Calculated properties

DFT (PBEsol) run on nickel(II) telluride [#87] finished: DOS within ~0.2 eV of EF = 0.693 states/eV per atom
HSE06 hybrid DFT run on YRu2Ge2 [#139], As dopant on a Ge site, on 1 of 10 sublattice sites finished: DOS within ~0.4 eV of EF = 0.346 states/eV per atom
HSEsol run on Au3O4(010) slab [#14], 13.6 Å thick film finished: DOS within ~0.2 eV of EF = 0.457 states/eV per atom
optB86b-vdW run on ordered In0.2Al0.8P0.2As0.8 [#8] (remark: doubtful) finished: me* = 0.34 m₀
PET-OMat-S (machine-learned potential) run on Ca3FeO [#221] finished: Hill-averaged shear modulus GH = 26.48 GPa, modulus of elasticity (Hill average) = 65.12 GPa, C11 = 65.87 GPa, C12 = 27.28 GPa, C44 = 32.73 GPa, isotropic Poisson ratio (VRH) = 0.230
r2SCAN+SOC run on VRu2Ga [Fm-3m], (110) surface, 4.2 Å film finished: work function = 4.8 eV
AM05 run on La2Fe2P2N(110) slab [#12], 6.9 Å thick film (remark: doubtful: it includes the strain energy of another functional's geometry) finished: specific surface energy = 1.6 J m-2
HSE06+D3 run on bismuthinite (bismuth sulfide) [#62] finished: mean atomic volume = 25 Å^3/atom; vs lab value: volume = 25.11 Å³/atom (diffraction)
DFT (PBEsol) run on NiPd2Cd4 [#139] finished: DOS within ~0.4 eV of EF = 0.384 states/eV per atom
r2SCAN+rVV10 run on 2H-WTe2 [P63/mmc], sheet, 2 layers finished: ⟨dNN⟩ = 2.726 angstrom, vertical distance between the top and bottom atoms = 10.73 angstrom, average interlayer distance d = 7.133 angstrom
r2SCAN meta-GGA run on Hg5ZnS3Se3 [P3m1], P substituting for Se (site 1 of 3), 1 in 9 finished: calculated E_gap (HOMO-LUMO) = 0.000 eV
r2SCAN meta-GGA run on Zr5NbC5(100) slab [#12], 9.8 Å thick film finished: specific surface energy = 3.6 J m-2
r2SCAN+D3(BJ) run on ordered ZnSe0.75Te0.25 [#25], Bi dopant on a Te site, on 1 of 4 sublattice sites (remark: doubtful: the moment doesn't fit the electron count, so bands are partly filled on this k-mesh) finished: total magnetization of the cell = 0.778 Bohr magnetons, maximum site-projected spin moment = 0.177 Bohr magnetons
r2SCAN meta-GGA run on Sr4Al2Ge2BiAs [Pm] finished: ρ = 4.364 g/cc, ⟨dNN⟩ = 2.746 angstrom, lattice constant a = 7.849 angstrom, lattice constant b = 4.298 angstrom, c = 9.815 angstrom, β (conventional cell) = 106.7 deg
r2SCAN meta-GGA run on ordered Al0.375Ga0.625As0.875Sb0.125 [#6] finished: ρ = 4.731 g/cc, ⟨dNN⟩ = 2.463 angstrom, lattice constant a = 7.023 angstrom, lattice constant b = 4.059 angstrom, c = 13.45 angstrom, β (conventional cell) = 100.1 deg
vdW-DF3-opt2 run on alpha-lead(II) oxide, Ta dopant on a Pb site, on 1 of 16 sublattice sites finished: calculated widest band gap in the vicinity of the Fermi level = 1.112 eV, calculated E_gap (HOMO-LUMO) = 0.000 eV; vs lab value: undoped PbO (litharge (α, tetragonal), P4/nmm): band gap = 1.9 eV
DFT (PBEsol) run on Ba2Mg2Au2Si3Ge [C2] (remark: doubtful: it relaxed to a cell whose proportions differ from the given one's by over 8%) finished: DOS within ~0.4 eV of EF = 0.285 states/eV per atom, mixing energy relative to BaMgAuSi2 and BaMgAuGe2 in the I-4m2 structure = -0.825 meV per atom
DFT (PBEsol) run on Cu2SbPS6 [Cm] (remark: doubtful: the gap is so narrow that the bands may be inverted) finished: hole effective mass (harmonic mean over directions) = 1.728 m₀
AM05 run on NaCuBrI [#156] finished: mean atomic volume = 31 Å^3/atom
r2SCAN+D3(BJ) run on CuRuBr6 [C2/m] (remark: doubtful) finished: net spin moment = 0.4 μ_B/atom
PET-OMAD-S (machine-learned potential) run on Sc2AgGa [#123] finished: C44 = 58.65 GPa, isotropic Poisson ratio (VRH) = 0.320, vL (polycrystal) = 4.634 km s⁻¹, polycrystalline shear wave velocity = 2.385 km s⁻¹, Debye temperature ΘD from the average sound velocity = 299.1 K
DFT (PBEsol) run on ScInO [#166] finished: DOS within ~0.2 eV of EF = 0.349 states/eV per atom
HSE06 hybrid DFT run on RuIr8, (110) slab, approximately 12 Å thick, {100} in cubic notation finished: DOS within ~0.2 eV of EF = 0.759 states/eV per atom
HSE06 hybrid DFT run on BaPt4Si4(001) slab [#87], 6.9 Å thick film (remark: doubtful: it includes the strain energy of another functional's geometry) finished: specific surface energy = 1.2 J m-2
PBE0 run on hexagonal LaBr3 [P63/m], S substituting for Br, 1 in 18 (remark: doubtful) finished: calculated widest band gap in the vicinity of the Fermi level = 2.590 eV; vs lab value: undoped LaBr3 (P63/m): band gap = 5.3 eV
vdW-DF2 run on Sc3Zr(110) slab [#123], 6.8 Å thick film finished: work function = 3.5 eV
r2SCAN meta-GGA run on Cd4GeSe6 [#9], Sb dopant on a Se site (site 1 of 6), on 1 of 24 sublattice sites (remark: doubtful) finished: total magnetization of the cell = 0.333 Bohr magnetons, maximum site-projected spin moment = 0.088 Bohr magnetons
r2SCAN meta-GGA run on NbMo(110) slab [#221], 13.6 Å thick film finished: DOS within ~0.2 eV of EF = 0.789 states/eV per atom
r2SCAN meta-GGA run on Ag5Cu2 [#139], neutral Ag-site vacancy (site 3 of 3), periodic cell with 35 atoms finished: mean radial displacement of the defect's first coordination shell (positive outward) = -0.035 angstrom, max. displacement of host atoms = 0.039 angstrom
DFT (PBEsol) run on Ca2Zr3O8(100) slab [#12], 15.7 Å thick film finished: conduction band minimum below the vacuum level = 0.8 eV
r2SCAN+rVV10 run on La2NiN2 [I4/mmm], neutral N vacancy, 25-atom cell finished: DOS within ~0.4 eV of EF = 0.328 states/eV per atom
HSE06 hybrid DFT run on Y6PtIn2 [P-62m] finished: DOS within ~0.4 eV of EF = 0.975 states/eV per atom